L12 ScAl3 in Pm-3m | TPSS (remark: doubtful: it includes the strain energy of another functional's geometry) | formation energy per atom -0.46 eV/atom; vs expt.: formation enthalpy = -174 kJ/mol, or -0.451 eV/atom (L12 ordered cubic, 300 K)
LiAlGe in I41md | GGA-PBEsol | calculated bandgap energy 0.00 eV
BiTlS2 in R-3m, rhombohedral | LDA | average volume per atom 25.1 Å^3/atom; vs expt.: volume = 26.59 Å³/atom (295 K, diffraction)
PtHfSi in F-43m, cubic, +1.2% biaxial strain in the (001) plane | GLLB-SC (remark: doubtful) | electron effective mass m* 0.95 m_0
ordered Ta0.5Nb0.5P in P4/mmm, tetragonal | vdW-DF-cx | average volume per atom 16.1 Å^3/atom
Heusler Ni2MgSb | LDA | calculated bandgap energy 0.00 eV
rhombohedral Sb in R-3m, rhombohedral, +2% biaxial strain in the (0001) plane | GGA-PBE | average volume per atom 33.1 Å^3/atom; vs expt.: unstrained Sb (R-3m): volume = 29.99 Å³/atom (78 K, diffraction)
cubic BAs in F-43m, cubic | GGA-PBE | average volume per atom 14.0 Å^3/atom; vs expt.: volume = 13.63 Å³/atom (diffraction)
ZnAg2Zr in Fm-3m, cubic | PET-OMAD-S (machine-learned potential) | arithmetic mean of the Voigt and Reuss shear moduli 21.33 GPa | Young's modulus E in the Hill approximation 60.28 GPa | elastic stiffness constant C11 124.9 GPa | elastic stiffness constant C12 111.3 GPa | elastic stiffness constant C44 43.56 GPa | isotropic Poisson ratio (VRH) 0.413
6H-SiC, +1.6% uniaxial strain along [0001] | PET-OMAD-S (machine-learned potential) | lattice thermal conductivity (κxx + κyy + κzz)/3 at 300 K 327.0 W/m-K | κ_lat ⊥ c at 300 K 369.8 W/m-K | lattice thermal conductivity κL along c at 300 K 241.3 W/m-K | directionally averaged lattice thermal conductivity at 300 K without isotope scattering 368.0 W/m-K; vs expt.: SiC (6H, P63mc): thermal conductivity = 4.9 W/(cm K) (single crystal, in the basal plane, 300 K, n-type, N impurity 1e17 per cm3, longitudinal heat flow); unstrained SiC (6H, P63mc): thermal conductivity = 4.9 W/(cm K) (298 K), thermal conductivity = 273 W/(m K) (single crystal, along c, 300 K, semi-insulating)
ordered Ga0.5Al0.5Sb in P-4m2, tetragonal, +2.25% biaxial strain in the (001) plane | LDA (remark: doubtful: the gap is so narrow that the bands may be crossed or inverted) | calculated minimum direct band gap 0.090 eV
MoCoSi4 in P4/mmm, tetragonal | MACE-MPA-0 (machine-learned potential) | elastic stiffness constant C44 69.58 GPa | isotropic Poisson ratio (VRH) 0.314 | longitudinal wave speed cL in a polycrystal 7.931 km/s | transverse wave speed cT in a polycrystalline solid 4.130 km/s | Debye temperature (elastic) 592.1 K